Crystal & Symmetry & Case & Method & Remark & Result & experiment \\
\hline
TaNb$_{2}$C$_{3}$ & Cm & - & WC & - & density of states N(E) averaged over approximately E$_{F}$ ± 0.4 eV 0.442 states/eV per atom & - \\
Mg$_{2}$SnZrS$_{2}$O$_{4}$ & I4/m & - & MACE-MPA-0 (machine-learned potential) & - & softest optical mode frequency at q = 0 (negative if unstable) -253.8 cm⁻¹ & - \\
TiGeSi$_{2}$N$_{4}$O$_{2}$ & P1 & +2% uniaxial strain along [010] & DFT (PBEsol) & - & harmonic average of the effective mass of holes over crystal directions 2.847 m_e; strain energy 2.212 meV atom⁻¹; uniaxial stress (tension positive) 2.848 GPa & - \\
MnPbS$_{2}$ & C2/m & - & PET-OMat-S (machine-learned potential) & - & enthalpy of formation -0.49 eV per atom & - \\
Mg$_{2}$TlAl & F$\bar{4}$3m & - & DFT (PBE) & - & cell volume per atom 23.1 A^3/atom & - \\
2H-copper scandium oxide & - & - & DFT (PBEsol) & - & cell volume per atom 12.6 A^3/atom & volume 12.79 Å³/atom (300 K, diffraction) \\
fcc indium & - & - & PBE+SOC & - & density of states N(E) averaged over approximately E$_{F}$ ± 0.2 eV 0.461 states/eV per atom; ⟨v$_{F}$⟩ 14.09 10⁵ m/s & - \\
InGa2P2As & P3m1 & at 4 GPa & rev-vdW-DF2 & - & cell volume per atom 22.3 A^3/atom & - \\
ordered In$_{0.8}$Ga$_{0.2}$P$_{0.6}$Sb$_{0.4}$ & R3m & -0.75% biaxial strain in the (0001) plane & PET-MAD-S 1.6 (machine-learned potential) & - & cell volume per atom 27.8 A^3/atom & - \\
ordered TiS$_{1.5}$Te$_{0.5}$ & P3m1 & on the lattice of Mo2S3Te & rev-vdW-DF2 & - & magnetization M 0.07 Bohr magnetons per atom & - \\
ScCu2InO4 & P2/m & +1% biaxial strain in the (001) plane, other dimensions held & revPBE & doubtful & harmonic average of the effective mass of holes over crystal directions 4.325 m_e & - \\
SnHg2Zn2S5 & Imm2 & - & DFT (PBE) & - & computed energy gap 0.81 eV & - \\
NbMnCoGa & F$\bar{4}$3m & - & DFT (PBEsol) & - & softest optical mode frequency at q = 0 (negative if unstable) 207.0 cm⁻¹ & - \\
WC-type tungsten mononitride & - & - & SevenNet-l3i5 (machine-learned potential) & - & cell volume per atom 10.4 A^3/atom & volume 10.23 Å³/atom (diffraction) \\
HfSnGe$_{2}$O$_{8}$ & Cmm2 & +2.4% biaxial strain in the (010) plane & DFT (PBEsol) & - & cell volume per atom 11.3 A^3/atom & - \\
magnesium germanide (Mg$_{2}$Ge) & Fm$\bar{3}$m & on the lattice of Mg2Sn & PBE0@PBE & - & computed energy gap 1.15 eV & unstrained Mg2Ge (Fm-3m): band gap 0.54 eV (polycrystal) \\
manganese mononitride (MnN) & P6$_{3}$/mmc & - & DFT (PBE) & not the ground state & cell volume per atom 8.4 A^3/atom & - \\
GeSi$_{2}$ & Imma & - & DFT (PBEsol) & - & B$_{0}$ 85 GPa & - \\
TiSSe & - & sheet & DFT (PBE) & - & E$_{vac}$ − E$_{VBM}$ 6.24 eV & - \\
ordered AgCl$_{0.5}$Br$_{0.5}$ & Amm2 & - & GFN1-xTB (tight binding) & - & cell volume per atom 23.4 A^3/atom & - \\
ordered Mo$_{0.5}$W$_{0.5}$ & Cmmm & - & DFT (PBEsol) & without LO-TO splitting & highest Γ-point phonon frequency 253 cm⁻¹ & - \\
silica (SiO$_{2}$) & C222$_{1}$ & -1% biaxial strain in the (001) plane & CHGNet 0.3.0 (machine-learned potential) & - & strain energy 0.634 meV atom⁻¹; average in-plane stress (σ$_{xx}$ + σ$_{yy}$)/2 (tensile > 0) -0.591 GPa & - \\
BiSbS$_{3}$ & - & ultrathin sheet, on the lattice of BiSbSe3 & DFT (PBEsol) & doubtful & electron affinity (EA) 5.70 eV & - \\
Cs2NaI3 & P-3m1 & - & PET-MAD-S 1.6 (machine-learned potential) & - & arithmetic mean of the Voigt and Reuss shear moduli 4.82 GPa; Hill-averaged Young's modulus 12.64 GPa; stiffness matrix element C11 14.24 GPa; stiffness matrix element C12 7.58 GPa; stiffness matrix element C13 9.79 GPa; stiffness matrix element C33 21.56 GPa & - \\
Sn$_{2}$GeTe$_{3}$ & P$\bar{3}$m1 & +1% biaxial strain in the (11-20) plane & DFT (PBEsol) & doubtful & strain energy 1.509 meV atom⁻¹ & - \\
BaAl$_{2}$ZrO$_{6}$ & P4/mmm & - & rigid-ion Morse (force field) & - & stiffness matrix element C11 229.9 GPa; stiffness matrix element C12 232.1 GPa; stiffness matrix element C13 137.8 GPa; stiffness matrix element C33 315.4 GPa; stiffness matrix element C44 106.5 GPa & - \\
WTaCo6 & P-6m2 & - & MACE-MPA-0 (machine-learned potential) & - & enthalpy of formation -0.14 eV per atom & - \\
Ru3NiSi4 & Pm & - & SevenNet-0 (machine-learned potential) & without LO-TO splitting & highest Γ-point phonon frequency 376 cm⁻¹ & - \\
chalcopyrite lithium gallium telluride & I$\bar{4}$2d & - & r2SCAN meta-GGA & - & harmonic average of the effective mass of holes over crystal directions 0.357 m_e & - \\
Hf$_{3}$Si$_{3}$N$_{8}$ & Imm2 & at 4 GPa & r2SCAN meta-GGA & doubtful & harmonic average of the effective mass of holes over crystal directions 2.076 m_e & - \\
MnFe$_{4}$Co$_{3}$ & Pm & - & MEAM (force field) & - & softest optical mode frequency at q = 0 (negative if unstable) 63.68 cm⁻¹ & - \\
TaNb$_{4}$VN$_{6}$ & P4/mmm & at 2.5 GPa & DFT (PBEsol) & - & a-axis lattice constant 3.061 Å; lattice constant c 12.99 Å; ρ$_{calc}$ 9.376 g/cc; mean nearest-neighbour distance 2.120 Å; shortest Nb–X distance (X in the first shell) 2.101 Å; maximum first-shell bond length around niobium 2.267 Å & - \\